Simulation summary

formula  symmetry  case  functional  remark  result  expt.
orthorhombic MnIrNiAl  Pmmm  -  PET-OMat-S (machine-learned potential)  doubtful: it relaxed to a cell whose proportions differ from the given one's by over 8%; without LO-TO splitting  top zone-centre optical mode 357 1/cm  -
CaMg3La2Ni4  C222  on the lattice of CaMg3La2Pt4  DFT (r2SCAN)  -  density of states within about 0.2 eV of the Fermi energy 0.656 states/eV per atom  -
RuCrSb2  Pmc21  spins up-up-down-down  DFT (r2SCAN)  -  net magnetic moment μ 0.00 μB per atom  -
trigonal Fe₇Mn₃  P3m1  -  DFT (LDA)  doubtful: it includes the strain energy of another functional's geometry  enthalpy of formation -0.15 eV per atom  -
orthorhombic W₃B₄  Immm  -  HISS+SOC  -  theoretical band gap E_g 0.00 eV  -
monoclinic HfMnAu₆  C2/m  -  DFT (r2SCAN)  -  V/N 17.5 Å³/atom  -
monoclinic TiMo₃SSe₇  Pm  -  rev-vdW-DF2  -  enthalpy of formation -0.78 eV per atom  -
orthorhombic Ag₂SnPbTe₄  Fmm2  -  DFT (r2SCAN)  -  enthalpy of formation -0.19 eV per atom  -
triclinic KGaBr₆  P1  -1% [001] uniaxial strain  hybrid DFT (HSE06)  -  theoretical lowest direct bandgap 3.460 eV  -
rhombohedral NiTiO₃  R32  (0001) in-plane biaxial strain of -1.5%  DFT-PBEsol  not the ground state  V/N 9.6 Å³/atom  unstrained NiTiO3 (R-3): volume 10.08 Å³/atom (diffraction)
cubic perovskite LaMnO₃  -  -  WC  -  enthalpy of formation -2.89 eV per atom  LaMnO3 (Pnma): formation enthalpy -1425 kJ/mol (298.15 K, experimental standard enthalpy)
hexagonal YLiO₂  P6₃/mmc  -  MACE-MPA-0 (machine-learned potential)  -  V/N 15.5 Å³/atom  YLiO2 (P21/c): volume 12.87 Å³/atom (diffraction)
hexagonal FePdS₂  P-6m2  external pressure of 8 GPa  hybrid DFT (HSE06)  doubtful  V/N 15.2 Å³/atom  -
WMo2Te6  C2/m  +2.4% biaxial strain in the (001) plane  hybrid DFT (HSE06)  doubtful: the average over energy may be far from the value at the Fermi level itself, and can even change the other way  density of states within about 0.2 eV of the Fermi energy 0.419 states/eV per atom  -
SrCuO2  Cmcm  -  mBEEF  -  density of states within about 0.2 eV of the Fermi energy 0.380 states/eV per atom; spin polarization ratio near the Fermi energy -55.13 %; maximum spin magnetic moment on a single atom 0.551 μ_B  -
Ag4SiGeS6  Cm  at 8 GPa  DFT-PBEsol  -  V/N 18.3 Å³/atom  -
rhombohedral W₆AgSe₈  R-3  -  hybrid DFT (HSE06)  -  theoretical band gap E_g 0.00 eV  -
Cu3IrGa8  Pm-3m  -  hybrid DFT (HSE06)  -  theoretical band gap E_g 0.00 eV  -
monoclinic Ge  C2/m  -  r2SCANh  -  theoretical lowest direct bandgap 0.877 eV  -
Li2CdSiTe4  I-42m  -1.5% uniaxial strain along [001]  B3LYP  -  theoretical band gap E_g 2.41 eV  -
C8H6Br4  P-1  at 8 GPa  DFT (LDA)  -  V/N 10.4 Å³/atom  C8H6Br4 (P-1) at ambient pressure: volume 14.70 Å³/atom (100 K, diffraction)
CoCu3  Pm-3m  -  MN15-L  -  density of states within about 0.2 eV of the Fermi energy 0.642 states/eV per atom; ⟨v_F⟩ 3.831 10⁵ m/s; spin polarization ratio near the Fermi energy -60.28 %; maximum spin magnetic moment on a single atom 2.121 μ_B  -
FeSi-type RuSi  P213  -0.75% biaxial strain in the (111) plane  rVV10  -  theoretical lowest direct bandgap 0.343 eV  unstrained RuSi (P213): band gap 0.31 eV (activated resistivity)
Ta3Zr2Fe2  C2/m  -2.4% biaxial strain in the (001) plane  vdW-DF2  -  theoretical band gap E_g 0.00 eV  -